Simulation summary

At the GLLB-SC level, tetragonal ordered AlP0.5Sb0.5 in P-4m2, #115 shows a theoretical minimum direct energy gap of 1.340 eV.

According to mBJ, antifluorite Li2Te in Fm-3m, #225 has a theoretical minimum direct energy gap of 4.242 eV.

At the RPBE level, wurtzite ZnO in P63mc shows a theoretical minimum direct energy gap of 1.076 eV. In the lab, it shows a band gap of 3.3 eV (298 K).

According to GW (G0W0@PBEsol), tetragonal ordered InP0.75As0.25 in P-4m2, #115 has a theoretical minimum direct energy gap of 0.798 eV.

According to HSE06@PBE, tetragonal MgNaAs in P4/nmm, #129 has a theoretical minimum direct energy gap of 1.765 eV.

According to GW (G0W0@PBE), zinc-blende BP in F-43m, #216 has a theoretical minimum direct energy gap of 4.333 eV. As measured, BP (F-43m) has a smallest direct gap of 4.25 eV (film, photo- and electroreflectance).

According to DFT-PBEsol, tetragonal GaYN2 in P-4m2, #115 (biaxially strained by -2% in the (001) plane) has a theoretical minimum direct energy gap of 1.747 eV.

According to WC, trigonal AlInScN3 in P3m1, #156 (under uniaxial strain of +2% in the [0001] direction) has a theoretical minimum direct energy gap of 2.050 eV.

At the PBE0@PBE level, zinc-blende GaP in F-43m, #216 (biaxially strained by +1.2% in the (001) plane) shows a theoretical minimum direct energy gap of 3.270 eV. In experiments on unstrained GaP (F-43m), the smallest direct gap is 2.9 eV.

According to PW91, sphalerite ZnSe (biaxially strained by +2.25% in the (001) plane) has a theoretical minimum direct energy gap of 0.960 eV. As measured, unstrained ZnSe (zincblende, F-43m) has a band gap of 2.7 eV (298 K).

According to HSE06@PBE, AlBAs2 in P-4m2 (+1% biaxial strain in the (001) plane) has a theoretical minimum direct energy gap of 1.371 eV.

According to HSE06@PBE, rhombohedral NaN3 in R-3m, #166 (uniaxial ε_[0001] = +3%, ε_⊥ = 0) has a theoretical minimum direct energy gap of 5.638 eV.